Calculated properties

PET-OMat-S (machine-learned potential) run on Ta10NbV [C2/m] (remark: without LO-TO splitting) finished: highest-frequency Γ mode without LO–TO splitting = 190 cm-1
MACE-MPA-0+D3(BJ) (machine-learned potential) run on stannite copper zinc germanium sulfide (remark: without LO-TO splitting) finished: highest-frequency Γ mode without LO–TO splitting = 355 cm-1
r2SCAN+D3(BJ) run on AsPO2F6 [P-1], under 2 GPa (remark: without LO-TO splitting) finished: highest-frequency Γ mode without LO–TO splitting = 1206 cm-1
r2SCAN+D3(BJ) run on ZrSnS4 [P2/m] (remark: without LO-TO splitting) finished: highest-frequency Γ mode without LO–TO splitting = 337 cm-1
HISS run on Sc2Zn3Ge [R-3m] (remark: without LO-TO splitting) finished: highest-frequency Γ mode without LO–TO splitting = 279 cm-1
r²SCAN run on ordered Sc0.5Al0.5N [Amm2] (remark: without LO-TO splitting) finished: highest-frequency Γ mode without LO–TO splitting = 754 cm-1
r2SCAN+D3(BJ) run on Hf2TiSe3Te3 [P3m1], at 1.5 GPa (remark: without LO-TO splitting) finished: highest-frequency Γ mode without LO–TO splitting = 279 cm-1
HSE06 run on SrPdAs [P63/mmc], with the lattice vectors of SrPdP (remark: without LO-TO splitting) finished: highest-frequency Γ mode without LO–TO splitting = 281 cm-1
r²SCAN run on NiPt [Pm-3m], with the lattice vectors of NiAl (remark: without LO-TO splitting) finished: highest-frequency Γ mode without LO–TO splitting = 265 cm-1
SevenNet-0 (machine-learned potential) run on NaScO2 [R-3m], under 12 GPa (remark: doubtful: it relaxed to a cell whose proportions differ from the given one's by over 8%; without LO-TO splitting) finished: highest-frequency Γ mode without LO–TO splitting = 800 cm-1
r2SCAN+D3(BJ) run on BiSbSTeSe [Cm] (remark: without LO-TO splitting) finished: highest-frequency Γ mode without LO–TO splitting = 235 cm-1
PBEsol run on RbGaH4 [F-43m], +1% equibiaxial strain in (111) (remark: without LO-TO splitting) finished: highest-frequency Γ mode without LO–TO splitting = 1792 cm-1
PBEsol run on SrVF6 [R-3m], -1% equibiaxial strain in (11-20) (remark: without LO-TO splitting) finished: highest-frequency Γ mode without LO–TO splitting = 625 cm-1
HSE06 run on AlGaTe3 [Cc], -1% equibiaxial strain in (100) (remark: without LO-TO splitting) finished: highest-frequency Γ mode without LO–TO splitting = 345 cm-1
PBEsol run on La6LuScO2 [Fm-3m], +0.5% equibiaxial strain in (001) (remark: without LO-TO splitting) finished: highest-frequency Γ mode without LO–TO splitting = 343 cm-1
r2SCAN+rVV10 run on GeSbSe3 [R3m] (remark: without LO-TO splitting) finished: highest-frequency Γ mode without LO–TO splitting = 238 cm-1
PBEsol run on Rb2CdThSe4 [P2/m] (remark: without LO-TO splitting) finished: highest-frequency Γ mode without LO–TO splitting = 174 cm-1
r²SCAN run on Zr4CdGa [I422], +1% strain applied along the [110] axis (remark: without LO-TO splitting) finished: highest-frequency Γ mode without LO–TO splitting = 251 cm-1
r²SCAN run on MgZnSeS [P1] (remark: without LO-TO splitting) finished: highest-frequency Γ mode without LO–TO splitting = 353 cm-1
r²SCAN run on B1 barium oxide, sheared by +1.5% between the [001] and [110] axes (remark: without LO-TO splitting) finished: highest-frequency Γ mode without LO–TO splitting = 105 cm-1 [experimental value: unstrained BaO (Fm-3m): highest zone-centre phonon 146 cm⁻¹ (infrared TO mode)]
HSEsol run on CrB-type scandium monosilicide, under 2.5 GPa (remark: without LO-TO splitting) finished: highest-frequency Γ mode without LO–TO splitting = 424 cm-1
PET-OMat-S (machine-learned potential) run on cadmium oxide [Fm-3m] (remark: without LO-TO splitting) finished: highest-frequency Γ mode without LO–TO splitting = 232 cm-1 [experimental value: highest zone-centre phonon 262 cm⁻¹ (rocksalt, infrared measurements)]
MACE-MPA-0 (machine-learned potential) run on PbCdSe2 [R3m], with the lattice vectors of HgCdSe2 (remark: without LO-TO splitting) finished: highest-frequency Γ mode without LO–TO splitting = 205 cm-1
r²SCAN run on SrPt5 [P6/mmm], -1.2% biaxial strain in the (10-10) plane (remark: without LO-TO splitting) finished: highest-frequency Γ mode without LO–TO splitting = 214 cm-1
r²SCAN run on Ru2Co [P63/mmc], with the lattice vectors of Fe2Co (remark: doubtful; without LO-TO splitting) finished: highest-frequency Γ mode without LO–TO splitting = 350 cm-1
rVV10 run on V2Te [P4/nmm], with the lattice vectors of Ta2Te (remark: doubtful: a control may not isolate what it is meant to, or may not be quite as described; without LO-TO splitting) finished: highest-frequency Γ mode without LO–TO splitting = 260 cm-1
MACE-MPA-0 (machine-learned potential) run on Ba2IrZnO6 [Fm-3m] (remark: not the ground state; without LO-TO splitting) finished: highest-frequency Γ mode without LO–TO splitting = 657 cm-1
r²SCAN run on NaClF [I4/mmm] (remark: without LO-TO splitting) finished: highest-frequency Γ mode without LO–TO splitting = 484 cm-1
PBEsol run on HfTaCu [I4mm] (remark: without LO-TO splitting) finished: highest-frequency Γ mode without LO–TO splitting = 170 cm-1
HSE06 run on Na2HgBr2I2 [P1] (remark: without LO-TO splitting) finished: highest-frequency Γ mode without LO–TO splitting = 173 cm-1
HSE06 run on Ti2Ta2N3 [I4/mmm] (remark: without LO-TO splitting) finished: highest-frequency Γ mode without LO–TO splitting = 634 cm-1
PET-OMat-S (machine-learned potential) run on YSc2InN4 [Pmmm] (remark: without LO-TO splitting) finished: highest-frequency Γ mode without LO–TO splitting = 589 cm-1